Calculated properties

- Ti4CoPt3Si4 [Pm], neutral titanium vacancy (V(Ti)) (next to 1 Co, 5 Pt, 5 Si and 4 Ti), periodic cell with 24 atoms: HSE06 DOS near E_F (about ±0.4 eV) 0.427 states/eV per atom
- Ca5RhPd4 [P4/mmm]: rev-vdW-DF2 (remark: doubtful: it includes the strain energy of another functional's geometry) heat of formation -0.6 eV/atom
- K2Li2RhO4 [C2/m]: SCAN (remark: doubtful: it includes the strain energy of another functional's geometry) heat of formation -1.6 eV/atom
- CsRbTe [F-43m], neutral Te vacancy, 24-atom cell: r2SCAN0 computed max. energy gap near E_F 1.844 eV, computed energy gap between occupied and unoccupied states 1.537 eV
- Hf2AlSi2 [Immm]: PET-OMat-S (machine-learned potential) softest optical mode frequency at q = 0 (negative if unstable) 82.04 1/cm
- Sr5Bi3 [P63/mcm], potassium dopant on a strontium site (K(Sr)) (14-fold site), 1 out of 20: r2SCAN (remark: doubtful: a missing or small moment may come from starting with too little spin, or none) DOS near E_F (about ±0.4 eV) 0.256 states/eV per atom
- Ca2MnPd7P3 [I-4m2]: PBEsol DOS near E_F (about ±0.4 eV) 0.422 states/eV per atom, near-E_F spin polarization 7.76 %, maximum atom-resolved spin moment 4.127 μ_B
- (100) SrReO3 surface [C2/m], 12.3 Å thick layer: PBEsol specific surface energy 0.5 J/m2
- Ca3Mg7Zn2 [C2/m], neutral hydrogen in an interstitial position (H(i)), 36-atom supercell, referenced to the pure elements: LDA (remark: doubtful: it includes the strain energy of another functional's geometry) defect formation enthalpy ΔH_f -0.5 eV
- MoW2Ge3Si3 [Amm2]: r2SCAN DOS near E_F (about ±0.4 eV) 0.149 states/eV per atom, E_mix (ref. WGeSi and MoGeSi, both Fmm2) -1.595 meV/atom
- BaFe2B2O7 [R32], sulfur dopant on an oxygen site (S(O)) (2-fold site), 1 out of 28: r2SCAN (remark: not the ground state) lattice parameter along the a axis 5.128 Å, unit-cell parameter c 25.73 Å, avg. dopant–NN distance (2 neighbors) 2.224 Å, ΔV_atom/V_atom -0.402 %
- O1-NiO2, gallium dopant on a nickel site (Ga(Ni)), 1 out of 9: r2SCAN net spin magnetic moment per cell 1 μ_B, maximum atom-resolved spin moment 0.151 μ_B
- Pt9ZnIn2 [P4/mmm], gallium dopant on an indium site (Ga(In)), 1 out of 4: PET-OMAD-S (machine-learned potential) ΔE_sub -0.3 eV
- Ti5NiGa4 [P4/mmm], (110) surface, 7.8 Å film: r2SCAN+rVV10 (remark: doubtful) DOS near E_F (about ±0.2 eV) 1.013 states/eV per atom
- CuSO4 [P-42c]: r2SCAN DOS near E_F (about ±0.4 eV) 0.250 states/eV per atom, near-E_F spin polarization -77.01 %, maximum atom-resolved spin moment 0.685 μ_B [expt.: CuSO4 (Pnma): ordered moment 1 μB (for Cu, roughly, by neutron diffraction)]
- (100) Nb5Sn surface [Cmmm], 4.6 Å thick layer: AM05 DOS near E_F (about ±0.2 eV) 0.891 states/eV per atom
- (110) B2 LiTl surface, 21.7 Å thick layer: rev-vdW-DF2 vacuum work function 3.8 eV
- Zr2Pd9Ge [P4/mmm]: HSE06 DOS near E_F (about ±0.4 eV) 0.165 states/eV per atom
- LaRh2B2N [I4/mmm]: SG4 DOS near E_F (about ±0.4 eV) 0.181 states/eV per atom
- In2Al2P3As [P3m1], silicon dopant on an aluminum site (Si(Al)) (next to 1 As and 3 P), 1 out of 8: HSE06 (remark: doubtful) computed max. energy gap near E_F 0.670 eV, net spin magnetic moment per cell 0.500 μ_B, maximum atom-resolved spin moment 0.075 μ_B
- In3Te4 [R-3m], chlorine dopant on a tellurium site (Cl(Te)) (3-fold site), 1 out of 16: rVV10 (remark: doubtful) ΔE_sub -1.3 eV
- TiV2Mo [F-43m]: HSE06 heat of formation 0.1 eV/atom
- Pd3CuGa2 [P4/mmm]: HSE06 (remark: doubtful: it includes the strain energy of another functional's geometry) heat of formation -0.6 eV/atom
- V2CrGaO6 [R3], manganese dopant on a vanadium site (Mn(V)) (site 1 of 2), 1 out of 8: r2SCAN net spin magnetic moment per cell 6 μ_B, maximum atom-resolved spin moment 3.933 μ_B